{"formula": "SrCaRuH₆", "sg": "F4̄3m, no. 216", "xc": "SCAN", "electron effective mass [m_e]": 0.72}
{"formula": "TeSe", "sg": "Fm3̄m, no. 225", "xc": "r2SCAN", "bulk modulus [GPa]": 64}
{"formula": "C₁₄H₈Se₂", "sg": "P2₁/c, no. 14", "case": "at p = 3 GPa", "xc": "r2SCAN+rVV10+SOC", "calculated smallest direct gap [eV]": 2.424}
{"formula": "Sr₄Sc₂C", "sg": "I4₁/amd, no. 141", "xc": "PET-MAD-S 1.6 (machine-learned potential)", "volume [Å³/atom]": 35.3}
{"formula": "PdNiAu₆", "sg": "I4/mmm, no. 139", "case": "-2% biaxial strain parallel to (001)", "xc": "PET-OMat-S (machine-learned potential)", "volume [Å³/atom]": 16.6}
{"formula": "Cd5SnS5Se", "sg": "Cm", "xc": "GLLB-SC", "calculated smallest direct gap [eV]": 2.705}
{"formula": "NaBaLaBr₆", "sg": "P3, no. 143", "xc": "r2SCAN+rVV10", "calculated smallest direct gap [eV]": 3.646}
{"formula": "ZrTi2MoZn2", "sg": "Cmmm", "case": "-1.5% uniaxial strain along [001]", "xc": "r2SCAN", "lattice constant a [Å]": 4.532, "lattice constant b [Å]": 13.47, "lattice constant c [Å]": 3.248, "density [g/cm³]": 6.928, "mean distance to the nearest neighbour [Å]": 2.728, "shortest distance from Zr to its first shell of neighbours [Å]": 2.788}
{"formula": "Pb5Sn2Se7", "sg": "Immm", "case": "Immm order with 48% unlike pairs", "xc": "HSE06", "remark": "doubtful: it includes the strain energy of another functional's geometry", "energy relative to the Immm order with 43% unlike pairs [meV/atom]": -0.054}
{"formula": "V5S4", "sg": "I4/m", "case": "+1% uniaxial strain along [001]", "xc": "r2SCAN", "volume [Å³/atom]": 14.1, "experiment": "unstrained V5S4 (I4/m): volume = 14.47 Å³/atom (diffraction)"}
{"formula": "PbBiAsS₅", "sg": "P1̄, no. 2", "xc": "HSE06", "density [g/cm³]": 5.076, "mean distance to the nearest neighbour [Å]": 2.355, "lattice constant a [Å]": 6.959, "lattice constant b [Å]": 8.275, "lattice constant c [Å]": 8.521, "mean distance from the S site to its first shell of neighbours [Å]": 2.432}
{"formula": "TeAsI", "sg": "P21/m", "xc": "vdW-DF-cx", "calculated band gap [eV]": 0.92}
{"formula": "ZrSnSe₂S₂", "sg": "P4̄, no. 81", "case": "+1.6% biaxial strain parallel to (110)", "xc": "r2SCAN", "electron effective mass [m_e]": 0.64}
{"formula": "Ga3B3As4P2", "sg": "P3m1", "xc": "HSE06", "calculated smallest direct gap [eV]": 0.862}
{"formula": "Cu₃AsSe₄", "sg": "Pc, no. 7", "xc": "PBEsol+D3(BJ)", "remark": "doubtful: it includes the strain energy of another functional's geometry", "energy relative to the I-42m order [meV/atom]": 26.37}
{"formula": "MnRh₂SO₈", "sg": "P2/m, no. 10", "xc": "r2SCAN", "formation energy [eV/atom]": -1.06}
{"formula": "MgZn₂HgSe₄", "sg": "Aem2, no. 39", "xc": "HSE06", "formation energy [eV/atom]": -0.86}
{"formula": "ordered ZnSe₀.₁₂₅Te₀.₈₇₅", "sg": "Fmm2, no. 42", "xc": "MACE-MPA-0 (machine-learned potential)", "lowest optical phonon at the zone centre (negative if imaginary) [cm⁻¹]": 47.81}
{"formula": "AgC₂N₃", "sg": "Pnma, no. 62", "case": "-2.4% biaxial strain parallel to (100)", "xc": "r2SCAN+rVV10", "calculated band gap [eV]": 3.74}
{"formula": "In2GaPAs2", "sg": "Imm2", "xc": "PBEsol", "lowest optical phonon at the zone centre (negative if imaginary) [cm⁻¹]": 51.37}
{"formula": "La₁₂Pb₃Al", "sg": "P4/mmm, no. 123", "xc": "r2SCAN+SOC", "density of states within about 0.4 eV of the Fermi level [states/eV per atom]": 1.172}
{"formula": "Ru3Pt", "sg": "Imm2", "case": "on the lattice of Ru3Ni", "xc": "r2SCAN", "density of states within about 0.2 eV of the Fermi level [states/eV per atom]": 0.925, "mean Fermi velocity [10⁵ m/s]": 4.435, "shear modulus (Hill average) [GPa]": 198.8, "Young's modulus (Hill average) [GPa]": 522.7, "Poisson's ratio (Hill average)": 0.315, "longitudinal speed of sound in a polycrystal [km/s]": 6.757}
{"formula": "Sr₂TiRuO₆", "sg": "P4/mmm, no. 123", "case": "ordering with P4/mmm symmetry, 67% of pairs unlike", "xc": "mBEEF", "density of states within about 0.4 eV of the Fermi level [states/eV per atom]": 0.372}
{"formula": "Mg₂Ni₂Si₃", "sg": "C2/m, no. 12", "case": "+2% strain applied along the [100] axis", "xc": "PBEsol", "volume [Å³/atom]": 14.1}